Task: estimate the HSE06 result for InBiTe [Pnma].
Answer: calculated band gap Eg 0.96 eV

Q: What does HSE06 give for GaTlTe2 [I4/mcm]?
A: The calculated band gap Eg is 0.90 eV.
In experiments on it, the band gap is 0.84 eV (thermal gap from electrical transport).

Task: estimate the HSE06 result for VNbO5 [Pnma].
Answer: calculated band gap Eg 3.27 eV

Task: estimate the HSE06 result for Sr2OTe [P4/nmm].
Answer: calculated band gap Eg 2.84 eV

Q: What does r2SCAN give for Fe7Ge [R-3m]?
A: The calculated band gap Eg is 0.00 eV.

Q: What does HSE06 give for Zr2Ge [I4/mcm]?
A: The calculated band gap Eg is 0.00 eV.

Task: estimate the HSE06 result for AlBaSiH [P3m1].
Answer: calculated band gap Eg 1.20 eV

Q: What does r2SCAN give for FeGe3 [Cmce]?
A: The calculated band gap Eg is 0.00 eV.

Q: What does HSE06 give for ScI3 [R-3]?
A: The calculated band gap Eg is 3.04 eV.

Task: estimate the r2SCAN result for W7Hf [Im-3m].
Answer: calculated band gap Eg 0.00 eV

Q: What does HSE06 give for Sn2TiO4 [P42/mbc]?
A: The calculated band gap Eg is 2.05 eV.
In the lab, it shows an optical gap of 1.5 eV (roughly, the onset of the photovoltage, at an unstated temperature, by surface photovoltage spectroscopy, on a powder).

Q: What does HSE06 give for MgB4 [Pnma]?
A: The calculated band gap Eg is 0.67 eV.

Q: What does HSE06 give for Magnéli phase Ti5O9?
A: The calculated band gap Eg is 1.51 eV.

Q: What does r2SCAN give for fluorite-type UN2?
A: The calculated band gap Eg is 0.85 eV.

Q: What does r2SCAN give for Al2SrGe2O8 [P-3]?
A: The calculated band gap Eg is 4.56 eV.

Q: What does HSE06 give for CaF2 [Fm-3m]?
A: The calculated band gap Eg is 9.53 eV.
When CaF2 (Fm-3m) is measured, the band gap is 12.6 eV.